Simulation summary

crystal; symmetry; method; average volume per atom [Å³ per atom]; experimental value
fcc Rb; -; r2SCAN; 95.3; Rb (Im-3m): volume 88.70 Å³/atom (90 K, diffraction)
Mn2NaAsS; P3m1; r2SCAN; 20.7; -
CuMn3Li2P3; P-4m2; r2SCAN; 15.5; -
Pd2ZrLi2As2; R-3m; r2SCAN; 15.8; -